Calculated properties

V2Nb2CN3 [Amm2] by r2SCAN → intrinsic resistivity at 300 K 32.6 uOhm cm
PtAu3 [P4/mmm] by PBEsol → intrinsic resistivity at 300 K 3.9 uOhm cm
Ta2HfAsP2 [Amm2] by r2SCAN → intrinsic resistivity at 300 K 55.5 uOhm cm
Ag5In [P-62m] by PBEsol → intrinsic resistivity at 300 K 4.5 uOhm cm
Ti6RuAlC4 [P-6m2] by PBEsol → intrinsic resistivity at 300 K 31.9 uOhm cm
Ti2Ru [P4/mmm] by r2SCAN → intrinsic resistivity at 300 K 45.0 uOhm cm
TiTaN2 [Pmmn], at the lattice parameters of TiMoN2 by PBEsol → intrinsic resistivity at 300 K 18.6 uOhm cm
Ca2ZnY [P4mm] by r2SCAN → intrinsic resistivity at 300 K 51.3 uOhm cm
Ni3Sn [I4/mmm] by PBEsol → intrinsic resistivity at 300 K 7.2 uOhm cm [measured: Ni3Sn (P63/mmc): resistivity 6.5 μΩ cm (single crystal, 300 K, resistivity with current along c)]
Zr3C [R-3c] by r2SCAN → intrinsic resistivity at 300 K 104.0 uOhm cm
Ru2Cu3 [I4/mmm] by PBEsol → intrinsic resistivity at 300 K 21.1 uOhm cm
VW2B2 [P4/mbm] by r2SCAN → intrinsic resistivity at 300 K 18.9 uOhm cm
V3Ir [Fm-3m] by r2SCAN → intrinsic resistivity at 300 K 28.9 uOhm cm
Ti3ZnC [Pm-3m] by PBEsol → intrinsic resistivity at 300 K 32.2 uOhm cm
La2ScGe2 [Immm] by PBEsol → intrinsic resistivity at 300 K 52.9 uOhm cm
InSc2Zr [P4/mmm] by r2SCAN → intrinsic resistivity at 300 K 42.5 uOhm cm